When Nb2N (P-31m) is measured, the formation enthalpy is -255.6 kJ/mol (298.15 K, combustion bomb calorimetry). At the r2SCAN meta-GGA level, beta-diniobium nitride in #162 shows a formation energy of -1.1 eV/atom.
According to DFT-LDA, triclinic Zn₂GeSiBiSb₃ in #1 has a formation energy of 0.1 eV/atom.
According to r2SCAN meta-GGA, hexagonal TiSn in #194 has a formation energy of -0.2 eV/atom.
At the r2SCAN meta-GGA level, tetragonal ordered Cd₀.₈Mg₀.₂Se in #119 shows a formation energy of -0.9 eV/atom.
According to PET-OMAD-S+D3(BJ) (machine-learned potential), Sc2InYN4 in C2/m has a formation energy of -1.6 eV/atom.
At the DFT (PBEsol) level, tetragonal TiGeO₄ in #113 shows a formation energy of -2.4 eV/atom.
According to SCAN, trigonal HgGeS in #156 (remark: doubtful: it includes the strain energy of another functional's geometry) has a formation energy of -0.1 eV/atom.
According to MS1, WIr in P4/nmm has a formation energy of -0.1 eV/atom.
At the r2SCAN meta-GGA level, triclinic In₂SnGeAs₂ in #1 shows a formation energy of 0.0 eV/atom.
At the r²SCAN+rVV10 level, Cr4Ga in I4/m (remark: doubtful: it includes the strain energy of another functional's geometry) shows a formation energy of 0.2 eV/atom.
At the r2SCAN meta-GGA level, SrAuSi2P3 in P21/m shows a formation energy of -0.5 eV/atom.
At the HSE06 hybrid DFT level, orthorhombic SrMgSi in #62 shows a formation energy of -0.4 eV/atom.
At the r²SCAN+SOC level, rhombohedral Zr₂PdAl₃ in #166 shows a formation energy of -0.7 eV/atom.
At the DFT-LDA level, CsAg2RhCl6 in R-3 (remark: doubtful: it includes the strain energy of another functional's geometry) shows a formation energy of -1.0 eV/atom.
According to PET-OMAD-S (machine-learned potential), cubic HfZr₃Ir₄As₄ in #215 has a formation energy of -0.9 eV/atom.
At the r2SCAN meta-GGA level, BaCuAs in P63/mmc shows a formation energy of -0.9 eV/atom.
At the r2SCAN meta-GGA level, ZrSiC2 in Cm shows a formation energy of -0.2 eV/atom.
At the PBEsol+D3(BJ) level, monoclinic MgHg₂Be₃S₆ in #8 (remark: doubtful: it includes the strain energy of another functional's geometry) shows a formation energy of -0.8 eV/atom.
According to DFT (PBEsol), tetragonal Ba₂SrHf₂O₇ in #139 has a formation energy of -3.3 eV/atom.
According to DFT (PBEsol), tetragonal Sr₃AsClBr₂ in #123 has a formation energy of -2.0 eV/atom.
According to HSE06 hybrid DFT, tetragonal YCuNiB₂C in #119 (remark: doubtful: it includes the strain energy of another functional's geometry) has a formation energy of -0.4 eV/atom.
At the optB88-vdW level, rhombohedral RhCu₅ in #155 (remark: doubtful: it includes the strain energy of another functional's geometry) shows a formation energy of 0.0 eV/atom.
According to HSE06+D3(BJ), triclinic HgGaBr₄ in #2 has a formation energy of -1.0 eV/atom.
At the r²SCAN+D3(BJ)-ATM level, Y2ScAlO6 in C2/m shows a formation energy of -3.7 eV/atom.
According to LAK, MoAl3Cu2 in P4/mmm (remark: doubtful: it includes the strain energy of another functional's geometry) has a formation energy of -0.1 eV/atom.
At the BLYP level, trigonal W₂HfSi₂C₅ in #156 (remark: doubtful: it includes the strain energy of another functional's geometry) shows a formation energy of 0.1 eV/atom.
According to r2SCAN meta-GGA, tetragonal Mg₃ZrIr₄ in #123 has a formation energy of -0.6 eV/atom.
According to r2SCAN meta-GGA, rhombohedral Ba₃Cd₃SbAs₂H₃ in #146 has a formation energy of -0.8 eV/atom.
At the RPA@r²SCAN level, half-Heusler TiPtGe in F-43m shows a formation energy of -0.9 eV/atom.
According to HSE06 hybrid DFT, orthorhombic BaCdAg₂Zn in #22 has a formation energy of -0.2 eV/atom.
According to HSE06 hybrid DFT, orthorhombic GaAl₂Sb₃ in #71 has a formation energy of 0.0 eV/atom.
At the r2SCAN meta-GGA level, trigonal Li₃F₂Cl in #164 shows a formation energy of -2.7 eV/atom.